compound & space group & system & method & volume per atom [Å³/atom] & observed \\
\hline
LaTl2 & #194 & - & RPBE & 32.3 & - \\
thortveitite-type indium digermanate & #12 & (001) biaxial strain, ε = -1.5% & PET-OMat-S (machine-learned potential) & 13.3 & unstrained In2Ge2O7 (C2/m): volume 12.73 Å³/atom (300 K, diffraction) \\
dhcp aluminium & - & initial space group P63/mmc & DFT (PBE) & 16.6 & Al (Fm-3m): volume 16.60 Å³/atom (diffraction) \\
MoGe2 & Pnma & +2% uniaxial strain along [001] & SevenNet-0 (machine-learned potential) & 16.2 & unstrained MoGe2 (Pnma): volume 15.65 Å³/atom (diffraction) \\
Pb2OFCl & Cmme & +0.8% biaxial strain in the (001) plane & MACE-MPA-0 (machine-learned potential) & 22.6 & unstrained Pb2OFCl (Cmme): volume 20.61 Å³/atom (diffraction) \\
hexagonal-diamond germanium & - & uniaxial strain ε = +2.4% along [11-20] & GFN1-xTB (tight binding) & 24.6 & unstrained Ge (Fd-3m): volume 22.63 Å³/atom (diffraction) \\
SnSi3O8 & Cmmm & -2.4% uniaxial strain along [001] & PET-OMat-S (machine-learned potential) & 9.0 & - \\
PPb2S6Sc & #225 & - & MACE-MPA-0 (machine-learned potential) & 21.5 & - \\
Cu3MgO4 & #215 & P = 4 GPa & DFT (PBE) & 11.5 & - \\
rhombohedral Sb2Se3 & R-3m & - & PBE+D4 & 26.2 & Sb2Se3 (Pnma): volume 27.09 Å³/atom (diffraction) \\
MnFeCo2Ni4 & Pmm2 & - & MEAM (force field) & 11.3 & - \\
GeNiPtSi & #6 & P = 5 GPa & WC & 13.9 & - \\
Zr4CSb4 & I4/mmm & - & DFT (PBEsol) & 29.9 & - \\
CrNbS4 & Cmmm & - & DFT (LDA) & 17.8 & - \\
orthorhombic TiNiSi & Pnma & - & DFT (PBEsol) & 12.8 & volume 13.19 Å³/atom (diffraction) \\
Ag2Al3La & #191 & - & DFT (PBEsol) & 19.4 & - \\
InSe & R3m & - & PBE+D3(BJ) & 29.0 & - \\
CrN3NbV & #189 & - & DFT (PBE) & 10.1 & - \\
GaB5N4P2 & Cm & at 0.5 GPa & PBE+D3(BJ) & 12.1 & - \\
PtCoOSe & R3m & - & optB86b-vdW & 13.9 & - \\
Ge3HfN8Si2 & #5 & - & DFT (PBEsol) & 11.1 & - \\
Al4S2SeTe & #156 & uniaxial strain ε = +2% along [11-20] & MACE-MPA-0+D3(BJ) (machine-learned potential) & 25.1 & - \\
FeNi2Pt & #164 & - & DFT (r2SCAN) & 12.4 & - \\
Ge2SeSn2Te3 & #8 & uniaxial strain ε = +0.75% along [001] & DFT (r2SCAN) & 29.6 & - \\